Calculated properties

At the DFT-r2SCAN level, Y2Os3Ir in R-3m shows a G of 59 GPa and a Young modulus of 162 GPa.
According to DFT-r2SCAN, TlScSiS4 in C2/m has a G of 13 GPa and a Young modulus of 34 GPa.
According to DFT-r2SCAN, La2NiSiO6 in R-3 has a G of 77 GPa and a Young modulus of 204 GPa.
At the DFT-r2SCAN level, the (10-10) surface plane of MgNbO3 in P-3c1 shows a γ_surf of 1.75 J/m².
According to r²SCAN+rVV10, ScSiTeSe2 in P-1 has a magnetic moment of 0.00 μ_B/atom.
At the DFT-r2SCAN level, the (601) surface of HfTa2Nb2W12Os2 in C2/m shows a γ_surf of 3.47 J/m².
According to r²SCAN+rVV10, NaSc28As24Te8 in P-3m1 has a computed band gap of 0.00 eV.
According to DFT-r2SCAN, Na2CdOsN4 in I-42m has a ΔEf of 0.04 eV/atom.
At the r²SCAN+rVV10 level, Sr3Cd2As2Se2 in R-3m shows a G of 32 GPa and a Young modulus of 79 GPa.
According to DFT-r2SCAN, Al8C3N4 in R3m has a volume of 10.9 Å3/atom. Experiment gives Al8C3N4 (R-3m) a volume of 10.93 Å³/atom (diffraction).
According to DFT-r2SCAN, the (012) surface of Ca7AgZn8O16 in Pm has a γ_surf of 1.07 J/m².
At the BEEF-vdW, on RPBE's structures level, the (010) surface of PdRhSe2S2 in Pca21 (slab: large) shows a ΔE_ads of O* (DFT, BEEF-vdW) of 1.94 eV, a BEEF-vdW adsorption energy of OOH of 3.99 eV and a BEEF-vdW adsorption energy difference E_ads(O) − E_ads(OOH) of -2.04 eV.
At the DFT-r2SCAN level, Ce2Y2UO10 in R-3m shows a ΔEf of -3.72 eV/atom.
At the r²SCAN+rVV10 level, SnAsBr in I41/a shows a volume of 31.4 Å3/atom.
According to DFT-r2SCAN, Ti2TlC MAX phase has a volume of 15.3 Å3/atom.
At the r²SCAN, against HSE06's band edges level, substitutional Te on the I site in KSr4P2I3 in P-3m1 shows a deepest defect transition level, from the nearer of the VBM and CBM of 0.53 eV, an acceptor ionization energy of 0.53 eV and a classical capture barrier height in the configuration coordinate diagram of 1.95 eV.
According to DFT-HSE06, Cs2AsP2 in Fmmm has a computed direct band gap of 1.27 eV and a computed E_gap with SO coupling of 1.06 eV.
At the DFT-r2SCAN level, ScZrNi6 in P-6m2 shows a volume of 12.7 Å3/atom.
At the r²SCAN+rVV10 level, GaAl5Sb6 in P31m shows a ΔEf of -0.22 eV/atom.
According to DFT-r2SCAN, Ca3Zn3W2O12 in Ia-3d has a bulk modulus of 122 GPa.
According to DFT-r2SCAN, Sr3Al2N4 in Pnna has a ρ of 4.39 g/cm3 and an atomisation energy per atom of 4.74 eV/atom. In the lab, Sr3Al2N4 (orthorhombic) shows a density of 4.38 g/cm³ (single crystal, calculated from lattice parameters).
According to r²SCAN+rVV10, zinc blende MnS has a volume of 21.0 Å3/atom. Experiment gives it a volume of 21.95 Å³/atom (diffraction).
According to r²SCAN+rVV10, Re3As7 in Im-3m (no spin) has a ΔEf of -0.11 eV/atom. In experiments on Re3As7 (Im-3m), the formation enthalpy is -95.395 kJ/mol (single crystal, 298.15 K).
According to DFT-r2SCAN, the (0001) surface plane of La2Th3Ge3C in P63/mcm has a γ_surf of 1.10 J/m².